{"compound": "B4As3P", "space_group": "#121", "method": "r²SCAN", "total magnetic moment per atom [Bohr magnetons per atom]": 0.00}
{"compound": "double perovskite MoNiSr2O6", "space_group": "#87", "method": "r2SCAN+U", "atomic volume [Å^3/atom]": 12.2, "expt.": "volume 12.16 Å³/atom (diffraction)"}
{"compound": "Na2Pd5AlI2Cl2", "space_group": "I4/mmm", "method": "r2SCAN+rVV10", "ΔHf [eV/atom]": -0.84}
{"compound": "Mn15Si17O48", "space_group": "#1", "method": "r2SCAN+U", "remark": "the magnetic order is undecided", "total magnetic moment per atom [Bohr magnetons per atom]": 0.06}
{"compound": "(10-10) Tl6Si2O7 surface", "space_group": "#147", "method": "r²SCAN", "γ_surf [J/m2]": 0.18}
{"compound": "Lu2Zn6Th2O6S7", "space_group": "P3m1", "system": "(11-21) surface", "method": "r²SCAN", "γ_surf [J/m2]": 0.76}
{"compound": "PmAl3", "space_group": "R-3m", "system": "(10-11) surface", "method": "r²SCAN", "γ_surf [J/m2]": 1.20}
{"compound": "TiBe4PbO7", "space_group": "#186", "system": "ion: O, by: vacancy, directions: 1", "method": "a learned potential (on structures that it relaxed and DFT didn't)", "Em(V_O) along the lowest-barrier path (MLIP) [eV]": 1.55}
{"compound": "Pa4N5Te3", "space_group": "#129", "method": "r²SCAN", "atomic volume [Å^3/atom]": 19.1}
{"compound": "CuRbO2", "space_group": "#63", "method": "r²SCAN", "total magnetic moment per atom [Bohr magnetons per atom]": 0.00}
{"compound": "Ti7Mg2O2N7", "space_group": "#139", "method": "r2SCAN+rVV10", "ΔHf [eV/atom]": -2.23}
{"compound": "Tl3AsSe3", "space_group": "#160", "method": "a fit to the RPA's screening (on r2SCAN's bands)", "screening wave vector [Å⁻¹]": 1.17}
{"compound": "Hf7TeO16", "space_group": "P21", "method": "r²SCAN", "atomic volume [Å^3/atom]": 11.9}
{"compound": "Zr3N2Se2", "space_group": "#166", "method": "r²SCAN", "G-modulus [GPa]": 38, "elastic modulus [GPa]": 94}
{"compound": "Sr8Ti7SiO24", "space_group": "R-3", "method": "r²SCAN", "computed band gap [eV]": 2.24}
{"compound": "Rh2BiSb", "space_group": "P21/m", "method": "r2SCAN+rVV10", "crystal density [g/cm^3]": 11.50, "cohesive energy [eV/atom]": 4.61, "D(EF) [per eV per atom]": 0.461}